First-principles data

When GaAlN2 (Cm) (-1.2% biaxial strain in the (001) plane) is calculated with SevenNet-l3i5 (machine-learned potential), the cell volume per atom is 11.0 Å^3/atom.
When BaSrTi2O6 (Fm-3m) (-3% uniaxial strain along [111]) is calculated with PBEsol, the hole effective mass (harmonic mean over directions) is 1.135 m₀, the energy difference ΔE with respect to the unstrained lattice is 10.95 meV/atom and the tension-positive uniaxial stress is -9.362 GPa.
We ran WC on orthorhombic FeSn2 (Fmmm) and found that its electronic DOS in a window of about ±0.4 eV centered on the Fermi energy is 0.526 states/eV per atom and its largest local magnetic moment (spin contribution) is 1.659 Bohr magnetons. In experiments on FeSn2 (C16 (CuAl2 type), I4/mcm), the ordered moment is 1.64 μB (for Fe, 5 K).
We ran PBE on Ta3Al5 (Pmmm) (-2% biaxial strain in the (001) plane) and found that its a-axis length is 3.799 Å, its lattice parameter b is 3.996 Å, its length of lattice vector c is 8.458 Å, its crystal density is 8.766 g/cm^3, its average nearest-neighbor distance is 2.748 Å and its shortest Al nearest-neighbour distance is 2.728 Å.
We ran PBEsol on BaSrTiO4 (I4mm) and found that its a-axis length is 3.939 Å, its length of lattice vector c is 12.95 Å, its crystal density is 5.569 g/cm^3 and its average nearest-neighbor distance is 2.155 Å.
We ran PET-MAD-S 1.6 (machine-learned potential) on hcp Ir (P63/mmc) ((0001) biaxial strain, ε = -1%) (remark: without LO-TO splitting) and found that its highest-frequency Γ mode without LO–TO splitting is 204 1/cm.
When W4SeS7 (R3m) (-0.5% biaxial strain in the (0001) plane) is calculated with GFN1-xTB (tight binding), the cell volume per atom is 17.0 Å^3/atom.
We ran PBEsol on a freestanding sheet of MoS3TeV (+1.2% equibiaxial in-plane strain) and found that its total magnetic moment per atom is 0.00 μB/atom.
When wurtzite CdTe (P63mc) ((0001) biaxial strain, ε = +0.8%) is calculated with Stillinger-Weber (force field), the lowest optical phonon frequency at Γ (imaginary shown as negative) is 47.56 1/cm.
When tetragonal Co3FeMnNi3 (P-4m2) ((001) biaxial strain, ε = +1.2%) is calculated with PBEsol, the lattice strain perpendicular to the (001) planes is -1.409 %.
When trigonal Mo3N7W4 (P3m1) is calculated with PET-OMat-S (machine-learned potential), the arithmetic mean of the Voigt and Reuss shear moduli is 130.7 GPa, the VRH-averaged elastic modulus E is 348.9 GPa, the relative energy vs. the P-6m2 ordering with 21% heteroatomic pairs is 0.579 meV/atom, the Poisson's ratio (Voigt–Reuss–Hill average) is 0.335, the longitudinal sound speed in the polycrystalline material is 6.383 km/s and the transverse elastic wave velocity in the polycrystal is 3.179 km/s.
When cubic B6Ca (Pm-3m) ((110) biaxial strain, ε = +0.8%) is calculated with PBE, the calculated energy gap is 0.00 eV. In the lab, unstrained B6Ca (cubic hexaboride, Pm-3m) shows a band gap of 1.15 eV (single crystal, ARPES combined with RIXS and x-ray absorption).